Calculated properties

Li3Sb in Fm-3m (+1.6% uniaxial strain along [110], other dimensions held) was studied in GLLB-SC, where its hole eff. mass (directional harmonic avg.) equals 0.314 m0.
Within DFT (PBEsol), c-BN (under 10 GPa) is found to have a cell volume per atom of 5.7 Å³ per atom. When BN (F-43m) at ambient pressure is measured, the volume is 5.91 Å³/atom (diffraction).
Within DFT (PBEsol), BaCu2Se2 (barium copper selenide) in I4/mmm, #139 (-1% biaxial strain parallel to (001)) (remark: doubtful: the gap is so narrow that the bands may be inverted) is found to have an electron effective mass of 0.13 m0.
D022 TiAl3 in I4/mmm was studied in PET-OMAD-S (machine-learned potential), where its bulk modulus B equals 100 GPa. When it is measured, the bulk modulus is 97 GPa (ultrasonic pulse echo).
rock-salt MgSe in Fm-3m (+3% uniaxial strain along [110], other dimensions held) was studied in DFT (PBEsol), where its average nearest-neighbor distance equals 2.725 Å, its d_min(Se–first shell) equals 2.725 Å and its distance from selenium to the furthest atom in its first coordination sphere equals 2.766 Å.
Within DFT (PBEsol), CdAs2 (cadmium arsenide) in I4122, #98 (under 1.5 GPa) is found to have a cell volume per atom of 23.9 Å³ per atom.
the Y-Ga compound YGa2 in P6/mmm, #191 was studied in DFT (PBEsol), where its N(E) within ~0.2 eV of EF equals 0.415 states/eV per atom, its mean Fermi speed equals 6.362 10⁵ m/s, its Hill shear modulus equals 58.95 GPa, its Hill-averaged Young's modulus equals 142.4 GPa, its second-order elastic constant C11 equals 190.3 GPa and its second-order elastic constant C12 equals 55.14 GPa.
Within DFT (PBEsol), half-Heusler LiZnAs is found to have a bulk modulus B of 60 GPa.
fluorite-type PtGa2 ((110)-plane biaxial strain: -3%, cell clamped out of plane) was studied in DFT (PBEsol), where its N(E) within ~0.2 eV of EF equals 0.352 states/eV per atom, its mean Fermi speed equals 11.12 10⁵ m/s, its unscreened plasma energy averaged over polarisation directions equals 8.580 eV, its ⟨ρλ⟩ (orientational average) equals 7.825 10⁻¹⁶ Ω m² and its average in-plane normal stress (+ tensile, − compressive) equals -10.17 GPa.
A15 V3Sn was studied in DFT (LDA), where its formation energy equals -0.10 eV atom⁻¹. When it is measured, the formation enthalpy is -66.9 kJ/mol (cubic, 298 K).
vacancy-ordered double perovskite Cs2SnCl6 in Fm-3m, #225 (+0.5% biaxial strain parallel to (001)) was studied in DFT (LDA) (remark: doubtful), where its hole eff. mass (directional harmonic avg.) equals 1.771 m0.
Within optB88-vdW, B2 RhAl in Pm-3m, #221 (using the RhGa cell parameters) is found to have a N(E) within ~0.2 eV of EF of 0.358 states/eV per atom and a mean Fermi speed of 4.666 10⁵ m/s.
Within PET-OMAD-S (machine-learned potential), Ca2N in R-3m (+1.5% biaxial strain in the (0001) plane) is found to have a cell volume per atom of 25.5 Å³ per atom. In the lab, unstrained Ca2N (R-3m) shows a volume of 24.02 Å³/atom (298 K, diffraction).
the Ca-Sn compound CaSn in Cmcm, #63 (using the BaSn cell parameters) was studied in DFT (PBEsol), where its electron-phonon mass enhancement parameter λ equals 0.748 and its electron mean free path (EMFP) at room temperature equals 4.055 nm.
Within PBE+SOC, InAlP2 (indium aluminum phosphide) in P3m1, #156 (+1.6% biaxial strain parallel to (0001)) is found to have an electron effective mass of 0.20 m0.
cubic YSn3 was studied in DFT (PBEsol), where its electron-phonon resistivity at 300 K equals 21.2 uOhm cm.